Crystal & Symmetry & System & experiment & Method & Remark & Result \\
\hline
W3Mo & No. 10 & neutral V_{Mo}, supercell of 32 atoms, under molybdenum-rich conditions & - & PBEsol & - & defect formation energy 3.31 eV \\
NbW3S7Se & No. 156 & neutral V_{S} (site 7 of 7), 36 atoms per supercell & - & rev-vdW-DF2 & doubtful: the average over energy may be far from the value at the Fermi level itself, and can even change the other way & near-Fermi-level density of states (DOS, window half-width ≈ 0.4 eV) 0.210 states/eV per atom \\
ZrTa3C4(010) surface & No. 11 & slab thickness = 6.4 Å & - & PBE & - & average nearest-neighbour interatomic distance 2.122 Å; height difference between the highest and lowest nuclei in the film 4.828 Å; minimum interatomic distance 2.050 Å \\
Janus SnSSe & - & 2D sheet, 2-layer slab & SnSSe (alloy, P-3m1): band gap = 1.59 eV (nanostructure, diffuse reflectance) & r2SCAN+D3(BJ) & - & computed E_g 1.14 eV \\
Ga2AlAs3 & No. 8 & neutral O_{i}, -1.6% equibiaxial strain in (10-10) ∥ cubic {211}, supercell size: 24 atoms, pure elemental reservoirs & - & PBE & - & defect formation energy -1.42 eV \\
InAl2AsSb2 & No. 156 & - & - & PBE & - & cell length a 4.381 Å; c 10.80 Å; density 4.505 g/cc; average nearest-neighbour interatomic distance 2.661 Å; minimum interatomic distance 2.621 Å \\
TaWMo2S8 & No. 8 & - & - & r2SCAN+rVV10 & - & near-Fermi-level density of states (DOS, window half-width ≈ 0.4 eV) 0.244 states/eV per atom \\
VTiSi2 & No. 65 & - & - & r²SCAN & - & cell length a 3.466 Å; b-axis length 4.227 Å; c 7.425 Å \\
InGaSe2 & No. 8 & - & - & r²SCAN & - & electron band mass 0.12 m₀ \\
Sc3InAl2N6 & C2 & neutral Sc-on-Al antisite (site 2 of 2), 36-atom cell & - & PBEsol & - & computed widest band gap in the vicinity of the Fermi level 1.125 eV; computed HOMO-LUMO gap 1.125 eV \\
CoNiGeSi(010) surface & No. 26 & slab thickness = 17.4 Å & - & PBEsol & - & WF 4.43 eV \\
MgZnO2(11-20) surface & No. 160 & slab thickness = 9.8 Å & MgZnO2 (alloy, P63mc): band gap = 4.5 eV (film) & HSE06@PBE & - & computed lowest direct band-gap energy E_dir 3.627 eV \\
SiGe(100) surface & No. 51 & 9.8 Å slab, dangling bonds saturated with H & - & PBEsol & - & distance between the slab's top and bottom atomic planes, not counting H 7.863 Å; minimum interatomic distance excluding H atoms 2.346 Å \\
GeSi2N4 & No. 11 & - & - & WC & - & computed widest band gap in the vicinity of the Fermi level 3.610 eV; computed HOMO-LUMO gap 3.610 eV \\
HfTaS2Te2 & - & neutral V_{Hf} in a sheet, 36-site supercell, all Δμ = 0 relative to the elemental phases & - & PBEsol & - & defect formation energy 3.63 eV \\
IrPtO4(010) surface & No. 65 & slab thickness = 12.9 Å & - & PBE & - & near-Fermi-level density of states (DOS, window half-width ≈ 0.2 eV) 0.598 states/eV per atom \\
NaSbTe2 & No. 166 & neutral V_{Te}, 28 atoms per supercell & undoped NaSbTe2 (alloy, Fm-3m): band gap = 0.47 eV & PBE0@PBE & - & computed widest band gap in the vicinity of the Fermi level 1.594 eV; computed HOMO-LUMO gap 1.594 eV \\
GeSi9C4 & No. 8 & neutral Si_{i}, 42-site supercell, all Δμ = 0 relative to the elemental phases & - & PBEsol & - & defect formation energy 3.21 eV \\
Al6Sb5As & No. 6 & neutral V_{Sb} (site 4 of 5), 24 atoms per supercell & - & LDA & - & computed HOMO-LUMO gap 0.000 eV \\
Ni2Au & C2/m & (100) surface, 13.1 Å film & - & LDA & - & computed E_g 0.00 eV \\
tetragonal magnesium fluoride & - & - & band gap = 12.2 eV & HSE06@PBE & - & computed E_g 9.37 eV \\
TiAl2 & Cmmm & (010) surface, 6.0 Å film & - & WC & - & near-Fermi-level density of states (DOS, window half-width ≈ 0.2 eV) 0.421 states/eV per atom \\
NbCd3 & - & (111)-cut slab, ~12 Å thick, outermost Cd replaced by Ag & - & PBEsol & - & near-Fermi-level density of states (DOS, window half-width ≈ 0.2 eV) 0.766 states/eV per atom \\
Al6PAs3Sb2 & No. 1 & S_{As} (site 3 of 3), site fraction 1/6 & - & PBEsol0 & doubtful & total spin moment per cell 0.005 μ_B; max. atomic spin moment m_s 0.004 μ_B \\